Computed values

Within vdW-DF3-opt1, the (010) surface plane of Sc6Au5Ga in Cmmm (14.3 Å film) is found to have a workfunction of 3.92 eV.
The (001) surface plane of VNiGe in P2_1/m (6.7 Å film) was studied in DFT-PBEsol, where its workfunction equals 4.64 eV.
Ge2Si5C in I-4 was studied in DFT-r2SCAN, where its unit-cell edge length a equals 5.225 angstrom, its c lattice constant equals 10.32 angstrom, its ρ equals 3.510 g cm⁻³, its average nearest-neighbor distance ⟨dNN⟩ equals 2.107 angstrom and its average distance from Ge to its 4 nearest neighbors equals 2.400 angstrom.
Mn substituting for V in Ti3VC2 in P63/mmc (1 in 8) was studied in SevenNet-0 (machine-learned potential), where its substitutional energy equals -0.36 eV.
Bi_{Te} (site 1 of 2) in SrCa5Te6 in C2/m (1 in 18) was studied in DFT-HSE06 (remark: doubtful: a missing or small moment may come from starting with too little spin, or none), where its substitutional energy equals 3.22 eV.
Pd_{Al} in Ti3AlC in R-3m (1 in 7) was studied in r2SCAN+rVV10 (remark: doubtful: it includes the strain energy of another functional's geometry), where its substitutional energy equals -0.10 eV.
A two-dimensional crystal of AgBrCl in Cm (2 layers) was studied in r2SCAN+D3(BJ), where its average nearest-neighbor distance ⟨dNN⟩ equals 2.514 angstrom, its distance between the outermost atomic planes equals 8.734 angstrom and its mean interlayer distance equals 5.719 angstrom.
A neutral Sn vacancy (site 2 of 5) in Sn5S6Se4 in P3m1 (45-atom cell) was studied in N12-SX, where its calculated widest gap in the density of states around EF equals 0.278 eV and its calculated energy gap between occupied and unoccupied states equals 0.278 eV. Measurements on undoped SnS1.2Se0.8 (alloy, P-3m1) find a band gap of 1.71 eV (300 K, piezoreflectance).